First-principles data

- tetragonal SrGaO in P4/nmm, No. 129: r2SCAN meta-GGA magnetic moment 0.00 μB/atom
- monoclinic AgBi2Te4 in C2/m, No. 12: r²SCAN+rVV10 magnetic moment 0.00 μB/atom
- rhombohedral BeB2O4 in R-3, No. 148: r2SCAN meta-GGA magnetic moment 0.00 μB/atom
- MgMnN2 in Pnma: r2SCAN meta-GGA magnetic moment 0.00 μB/atom
- orthorhombic PtGeTe in Pca21, No. 29: r²SCAN+rVV10 magnetic moment 0.00 μB/atom
- Ba2PtSiO6 in Fddd: r2SCAN meta-GGA magnetic moment 0.00 μB/atom
- trigonal Al3CO2 in P321, No. 150: r²SCAN+rVV10 magnetic moment 0.00 μB/atom
- triclinic SrMo2O4 in P-1, No. 2: r²SCAN+rVV10 magnetic moment 0.00 μB/atom
- α-SnO: r2SCAN meta-GGA magnetic moment 0.00 μB/atom
- monoclinic MnCu2 in C2/m, No. 12: r2SCAN meta-GGA magnetic moment 0.00 μB/atom
- tetragonal FeNi3 in I4/mmm, No. 139: r2SCAN meta-GGA magnetic moment 1.27 μB/atom [expt.: FeNi3 (Pm-3m): saturation moment per atom 1.183 μB (magnetic induction)]
- cubic Fe2PdS4 in Fd-3m, No. 227: r²SCAN+rVV10 magnetic moment 0.04 μB/atom
- tetragonal RuIrSn6 in P4/n, No. 85: GGA-PBEsol magnetic moment 0.00 μB/atom
- rhombohedral CsRb2Ag3Bi2 in R-3m, No. 166: r2SCAN meta-GGA magnetic moment 0.00 μB/atom
- tetragonal Ni9N in P4/mmm, No. 123: r2SCAN meta-GGA (remark: the magnetic order is undecided) magnetic moment 0.54 μB/atom
- monoclinic InAl3O6 in P21/c, No. 14: r2SCAN meta-GGA magnetic moment 0.00 μB/atom
- orthorhombic LiAgGeO2 in Iba2, No. 45: r2SCAN meta-GGA magnetic moment 0.00 μB/atom
- rhombohedral Nb3N2 in R-3c, No. 167: r2SCAN meta-GGA magnetic moment 0.00 μB/atom
- rhombohedral Sc2Co3Ni5 in R-3m, No. 166: r2SCAN meta-GGA magnetic moment 0.62 μB/atom
- triclinic Rb2B4O7 in P-1, No. 2: r2SCAN meta-GGA magnetic moment 0.00 μB/atom
- BiMnO3 in Cc: HSE06+D3 magnetic moment 0.80 μB/atom [expt.: BiMnO3 (monoclinic distorted perovskite, C2/c): saturation moment per atom 0.784 μB (magnetization)]
- tetragonal CrHfTe in P4/nmm, No. 129: r²SCAN+rVV10 magnetic moment 0.00 μB/atom
- rhombohedral SnNbO3 in R3m, No. 160: r²SCAN+rVV10 magnetic moment 0.00 μB/atom
- monoclinic Sr2MgIn2N4 in C2/c, No. 15: r2SCAN meta-GGA magnetic moment 0.00 μB/atom
- monoclinic Y2CoVN4 in P21, No. 4: r2SCAN meta-GGA magnetic moment 0.00 μB/atom
- Cu2RuO6 in P321: r2SCAN meta-GGA magnetic moment 0.06 μB/atom
- NaAlO2 in P41212: r²SCAN+rVV10 magnetic moment 0.00 μB/atom
- monoclinic Cs2Au2CdBi2 in C2/m, No. 12: r2SCAN meta-GGA magnetic moment 0.00 μB/atom
- monoclinic Mn2GaAl(AsO4)4 in C2, No. 5: r²SCANh (remark: the magnetic order is undecided) magnetic moment 0.33 μB/atom
- hexagonal Pr7Pt3 in P63mc, No. 186: r2SCAN meta-GGA (remark: 4f moments left out) magnetic moment 0.00 μB/atom
- rhombohedral MgBe12C5N2 in R-3m, No. 166: r2SCAN meta-GGA magnetic moment 0.00 μB/atom
- tetragonal Sr2B in I4/mmm, No. 139: r2SCAN meta-GGA (remark: the magnetic order is undecided) magnetic moment 0.02 μB/atom